SevenNet-l3i5 (machine-learned potential) run on NiPd5 (P-62m) finished: V/N = 14.8 Å3/atom
optB88-vdW run on orthorhombic potassium metaniobate, -1.6% biaxial strain in the (010) plane finished: V/N = 13.0 Å3/atom; vs experiment: unstrained KNbO3 (Amm2): volume 12.94 Å³/atom (diffraction)
r²SCAN+D3(BJ)-ATM run on Ag5Sn (R32, rhombohedral), +3.6% biaxial strain in the (10-10) plane finished: V/N = 18.6 Å3/atom
HSE run on Ba4N2FCl (R-3m, rhombohedral) finished: V/N = 25.3 Å3/atom
vdW-DF2 run on Sc2Ni2Si (Immm, orthorhombic) finished: V/N = 16.4 Å3/atom
vdW-DF2 run on K2CaTiS4 (P2/m, monoclinic) finished: V/N = 25.1 Å3/atom
GGA-PBEsol run on ordered In0.4Ga0.6N (I-4m2, tetragonal) finished: V/N = 12.9 Å3/atom
GGA-PBEsol run on MoRuP (P-62m, hexagonal) finished: V/N = 13.3 Å3/atom
r²SCAN+D3(BJ) run on ordered In0.25Al0.75Sb (P3m1, trigonal) finished: V/N = 30.4 Å3/atom
GGA-PBEsol run on RbCsAu4P2 (I-4m2, tetragonal) finished: V/N = 31.7 Å3/atom
r²SCAN+SOC run on Y2In2GaN5 (R-3m, rhombohedral), -0.75% biaxial strain in the (10-10) plane finished: V/N = 12.6 Å3/atom
GGA-PBEsol run on Zr3NbPd2 (P4/mmm, tetragonal) finished: V/N = 18.5 Å3/atom
r²SCAN run on Ta4CN (I-4m2) finished: V/N = 13.6 Å3/atom
GGA-PBEsol run on Ni2AuSn2 (P3m1), at 12 GPa finished: V/N = 15.5 Å3/atom
PET-OMat-S (machine-learned potential) run on Na4Se3S (P3m1) finished: V/N = 25.2 Å3/atom
GGA-PBEsol run on RbKNaTiOF5 (Imm2) finished: V/N = 14.8 Å3/atom
DFT-LDA run on Mo3AsP2 (P-6m2) finished: V/N = 14.4 Å3/atom
GGA-PBEsol run on Ga4AlPSb4 (R3m, rhombohedral) finished: V/N = 26.9 Å3/atom
GGA-PBEsol run on indium mononitride (InN) (F-43m, cubic) finished: V/N = 15.5 Å3/atom; vs experiment: InN (P63mc): volume 15.39 Å³/atom (diffraction)
r²SCAN run on IrIn2 (C2/m, monoclinic), +4.5% biaxial strain in the (001) plane finished: V/N = 20.9 Å3/atom
HSEsol run on Zn2GaPN4 (I-4, tetragonal) finished: V/N = 10.4 Å3/atom
SOGGA run on SrSF (C2/m, monoclinic) finished: V/N = 18.8 Å3/atom
r²SCAN run on ordered ZnTe0.5Se0.5 (Cm, monoclinic) finished: V/N = 30.3 Å3/atom
optPBE-vdW run on Mo4Ir3Pt (Cmm2, orthorhombic) finished: V/N = 15.2 Å3/atom
SCAN run on HfPtSi (F-43m), +1% uniaxial strain along [001] finished: V/N = 18.2 Å3/atom; vs experiment: unstrained HfPtSi (Pnma): volume 15.91 Å³/atom (diffraction)
MACE-MPA-0 (machine-learned potential) run on HfPtZn2 (F-43m, cubic) finished: V/N = 16.3 Å3/atom
GGA-PBEsol run on Mg2PbSiSb4 (I-4, tetragonal), -1.6% biaxial strain in the (001) plane finished: V/N = 32.4 Å3/atom
PET-OMAD-S (machine-learned potential) run on FeCoAl2 (Fm-3m, cubic), at 15 GPa finished: V/N = 10.5 Å3/atom
DFT-LDA run on SnPbSi2O8 (P2/m, monoclinic) finished: V/N = 10.1 Å3/atom
r²SCAN run on YPd2Al3 (P6/mmm, hexagonal), +1.5% biaxial strain in the (10-10) plane finished: V/N = 17.8 Å3/atom
r²SCAN+rVV10+SOC run on K2PbSnCl6 (R3, rhombohedral) finished: V/N = 31.4 Å3/atom
SCAN+rVV10 run on AgHg2InSe4 (I-42m, tetragonal), -2% biaxial strain in the (001) plane finished: V/N = 27.8 Å3/atom